First-principles data

Within HSE06, CaCu$_6$Ge$_2$ [P4/mmm] is found to have a lowest zone-center optical phonon frequency (negative if imaginary) of 45.48 cm⁻¹. RbY$_2$TlSe$_4$ [P-6m2] (+2% biaxial strain in the (11-20) plane) was studied in LAK, where its orientationally averaged effective hole mass (harmonic average) equals 0.726 m0. Within CAM-B3LYP, Cs$_2$PdO$_2$ [Immm] is found to have a calculated energy gap of 5.90 eV. Within rVV10, C6H12N2Te4Sn [C2/c] (remark: doubtful) is found to have an orientationally averaged effective hole mass (harmonic average) of 0.836 m0. Cd$_2$Al$_2$S$_4$Se [P-3m1] was studied in r²SCAN+D3(BJ), where its cell length a equals 3.792 Å, its c-axis lattice parameter equals 15.61 Å, its calculated density equals 4.151 g/cm^3 and its average nearest-neighbor distance equals 2.377 Å. Within sX-LDA, Ba$_2$PtNiO$_6$ [Fm-3m] is found to have a maximum local spin moment of 1.781 μB. Y$_6$WO$_{12}$ [R-3] was studied in PBEsol (remark: doubtful), where its CBM effective mass equals 5.25 m0. Y$_3$MoS$_6$ [R-3] was studied in r²SCAN (remark: not the ground state; doubtful: a missing or small moment may come from starting with too little spin, or none), where its net spin moment equals 0.00 μB per atom. Within PET-MAD-S 1.6 (machine-learned potential), TaW$_7$ [I4/mmm] (remark: without LO-TO splitting) is found to have a highest-frequency Γ mode without LO–TO splitting of 191 cm⁻¹. Zn$_5$In$_2$S$_8$ [I-4m2] was studied in PBEsol0, where its calculated energy gap equals 3.18 eV. In the lab, Zn5In2S8 (P3m1) shows a band gap of 2.88 eV (powder, diffuse reflectance). Within PET-OMAD-S (machine-learned potential), Rb$_2$CdGeTe$_4$ [I-42m] is found to have a Hill shear modulus of 9.29 GPa, an E$_{VRH}$ of 23.70 GPa, an elastic constant C$_{11}$ of 29.76 GPa, an elastic constant C$_{12}$ of 10.35 GPa, an elastic constant C$_{13}$ of 9.01 GPa and an elastic constant C$_{33}$ of 44.72 GPa. CoLa2MnO6 [R-3] was studied in PBEsol, where its DOS within ~0.2 eV of E$_F$ equals 0.530 states/eV per atom, its spin polarisation near the Fermi level equals -84.56 %, its Hill shear modulus equals 50.63 GPa, its E$_{VRH}$ equals 138.8 GPa, its elastic constant C$_{11}$ equals 246.0 GPa and its elastic constant C$_{12}$ equals 162.6 GPa. Within r²SCAN+D3(BJ), CBr$_2$OS [P2$_1$/c] is found to have a lowest zone-center optical phonon frequency (negative if imaginary) of 29.08 cm⁻¹, an orientationally averaged electronic relative permittivity ε$_r$,∞ of 3.384 and a polarization-averaged long-wavelength refractive index of 1.840. Ca$_3$In [Cmcm] was studied in BEEF-vdW, where its DOS within ~0.2 eV of E$_F$ equals 0.965 states/eV per atom. COS [R3m] was studied in HSE06+D3, where its CBM effective mass equals 1.47 m0. ScMn$_2$Ga$_5$ [I4/mmm] (spins alternating (110) planes) was studied in PBEsol, where its calculated density equals 7.047 g/cm^3 and its average nearest-neighbor distance equals 2.572 Å. Within HISS, K$_5$AgO$_2$Se [P4/mmm] (-1% uniaxial strain along [001]) is found to have a calculated min. direct gap of 3.405 eV and an orientationally averaged effective hole mass (harmonic average) of 1.580 m0. PuIn3 [Pm-3m] was studied in PBEsol (remark: not the ground state), where its elastic constant C$_{12}$ equals 44.32 GPa, its elastic constant C$_{44}$ equals 49.50 GPa, its maximum local spin moment equals 5.135 μB, its Poisson's ratio from the Hill-averaged bulk and shear moduli equals 0.238, its longitudinal sound velocity v$_l$ (polycrystalline) equals 3.454 km s⁻¹ and its transverse sound velocity v$_t$ of the polycrystalline aggregate equals 2.024 km s⁻¹. TiTa4Fe5 [P4/mmm] (-2.4% biaxial strain in the (001) plane) was studied in EAM (force field), where its atomic volume equals 13.8 Å3/atom. FeCo2Ni [I-4m2] was studied in SevenNet-0 (machine-learned potential), where its formation energy per atom equals -0.03 eV per atom. SnGe3SSe3 [I4mm] was studied in TM, where its strong-absorption onset (α = 10 μm⁻¹) equals 0.833 eV, its R at 589 nm equals 62.16 %, its RI at 589 nm equals 4.965, its extinction coefficient k at 589 nm equals 4.111, its RI at 193 nm equals 1.075 and its extinction coefficient k at 193 nm equals 2.127. Within HSE06, RuP4 [C2221] is found to have a calculated min. direct gap of 1.920 eV and an orientationally averaged effective hole mass (harmonic average) of 0.386 m0. Experiment gives RuP4 (r, CdP4 type, P21/c) a band gap of 0.38 eV (powder, 300 to 500 K, thermal gap, twice the resistivity activation energy, resistivity vs temperature). AuAlGeSe$_4$ [I-4] was studied in PET-OMAD-S (machine-learned potential), where its elastic constant C$_{44}$ equals 27.24 GPa, its Poisson's ratio from the Hill-averaged bulk and shear moduli equals 0.269, its longitudinal sound velocity v$_l$ (polycrystalline) equals 3.302 km s⁻¹, its transverse sound velocity v$_t$ of the polycrystalline aggregate equals 1.856 km s⁻¹ and its Debye temperature from elastic constants equals 213.0 K. Within optB88-vdW, C$_{10}$H$_6$Br$_2$CuI$_4$N$_2$ [P-1] (remark: doubtful: the run may have ended in a false, metastable or unconverged electronic or spin state) is found to have a net spin moment of 0.00 μB per atom. Li$_3$BiSe$_4$ [I-42m] was studied in PET-OMat-S (machine-learned potential), where its lowest zone-center optical phonon frequency (negative if imaginary) equals 45.53 cm⁻¹. NaAc$_2$FeSe$_6$ [Fm-3m] was studied in HSE06, where its DOS within ~0.2 eV of E$_F$ equals 0.266 states/eV per atom and its maximum local spin moment equals 3.371 μB. MgPd$_3$ [P6$_3$/mmc] was studied in r²SCAN, where its atomic volume equals 15.3 Å3/atom. Pt$_2$AgCu$_3$ [P4/mmm] was studied in AM05, where its DOS within ~0.2 eV of E$_F$ equals 0.529 states/eV per atom. Cr$_2$B$_3$ [Cmcm] was studied in optB86b-vdW, where its formation energy per atom equals -0.42 eV per atom. Within GFN1-xTB (tight binding), ε-Ti$_2$N (+1.2% biaxial strain in the (100) plane) is found to have an E$_{strain}$ of -77.77 meV atom⁻¹ and a mean in-plane normal stress in the tension-positive convention of -3.240 GPa. MgCdBeSnS$_4$ [I-4] was studied in PBEsol, where its calculated energy gap equals 0.36 eV. BaNb$_2$O$_6$ [Pmma] (+2.4% biaxial strain in the (001) plane) was studied in PET-OMat-S (machine-learned potential), where its atomic volume equals 15.2 Å3/atom. Experiment gives unstrained BaNb2O6 (P21/c) a volume of 13.86 Å³/atom (diffraction).